| crystal | space group | system | functional | theoretical band-gap energy [eV] | experiment |
|---|---|---|---|---|---|
| cubic Ag2O | Pn-3m, No. 224 | under an applied pressure of 6 GPa | r2SCANh | 1.08 | Ag2O (Pn-3m) at ambient pressure: band gap = 1.46 eV |
| B3 BeTe | - | under an applied pressure of 2 GPa | GW (G₀W₀@PBE) | 2.74 | BeTe (F-43m) at ambient pressure: band gap = 2.8 eV (indirect) |
| zinc-blende AlP | F-43m, No. 216 | under biaxial strain of -4.5% in the (001) plane | PBEsol | 1.03 | unstrained AlP (F-43m): band gap = 2.45 eV (300 K) |
| cooperite (PtS) | - | - | HSE06@PBE | 1.58 | optical gap = 0.8 eV (300 K, direct) |
| hexagonal ordered Si0.5Sn0.5 | P-6m2, No. 187 | under biaxial strain of +1.5% in the (0001) plane | HSE06 | 0.46 | - |
| w-BN | P63mc, No. 186 | under an applied pressure of 10 GPa | GW (G₀W₀@PBEsol) | 6.71 | BN (phase not stated) at ambient pressure: band gap = 6.4 eV (300 K, indirect) |
| 2H-SiC | P63mc, No. 186 | under biaxial strain of +3% in the (10-10) plane | HSE06@PBE | 3.00 | unstrained SiC (2H, P63mc): band gap = 3.3 eV |
| Cd2STe | P-4m2 | +1.5% biaxial strain in the (001) plane, other dimensions held | PBE | 0.37 | - |
| 3R-AgInO2 | - | under an applied pressure of 16 GPa | HSE06@PBE | 1.75 | AgInO2 (3-layer polytype, R-3m) at ambient pressure: band gap = 2.05 eV (powder, diffuse reflectance) |
| tetragonal Hf-Zr-Ni-Sn compound HfZrNi2Sn2 | P-4m2, No. 115 | - | LDA | 0.46 | - |
| tetragonal B2NP | P-4m2, No. 115 | under uniaxial strain of +0.5% in the [001] direction | GFN1-xTB (tight binding) | 2.72 | - |
| CaF2 | Fm-3m | at 5 GPa | LDA | 7.33 | CaF2 (Fm-3m) at ambient pressure: band gap = 11.92 eV |